orthorhombic Zr₂VN₃ (zirconium vanadium nitride) (No. 71), (010) face, thickness t = 6.7 Å by DFT (LDA) (remark: doubtful) → work function φ 2.87 eV
HfNb₂Si₂ (hafnium niobium silicide), film, in (100) orientation,, film thickness ~10 Å, plane indexed on the ordered lattice by vdW-DF-cx → work function φ 3.88 eV
tetragonal intermetallic RhAl₈ (101) (No. 139), thickness t = 10.7 Å by DFT-HSE06 → work function φ 4.24 eV
dhcp iron monohydride (11-20), thickness t = 3.9 Å by DFT-PBEsol → work function φ 3.86 eV
trigonal SrAgCu₂Sb₂ (strontium silver copper antimonide) (No. 164), (10-10) face, thickness t = 15.2 Å by SOGGA → work function φ 4.32 eV
delafossite CuYO₂ (10-10) (No. 166), thickness t = 7.1 Å by DFT-PBEsol → work function φ 4.41 eV
cubic palladium (111) (No. 225), thickness t = 13.4 Å by optB88-vdW → work function φ 5.34 eV [measured: work function = 5.67 eV ((111) face, from a review of measurements)]
tetragonal intermetallic Mn₂Hg₅ (100) (No. 127), thickness t = 14.6 Å by DFT-HSE06 → work function φ 4.07 eV
rhombohedral V₂Ti₂CN₃ (11-20) (No. 166), thickness t = 4.4 Å by DFT-PBEsol → work function φ 3.93 eV
CrFeSi (F-43m), (110) surface, 5.6 Å film by TM (remark: doubtful) → work function φ 4.72 eV
BaPdCuSb2 (P4/nmm), (100) surface, 7.0 Å film by DFT-PBEsol → work function φ 3.98 eV
orthorhombic ZrInSb₂ (zirconium indium antimonide) (No. 38), (010) face, thickness t = 7.9 Å by DFT-HSE06 → work function φ 4.35 eV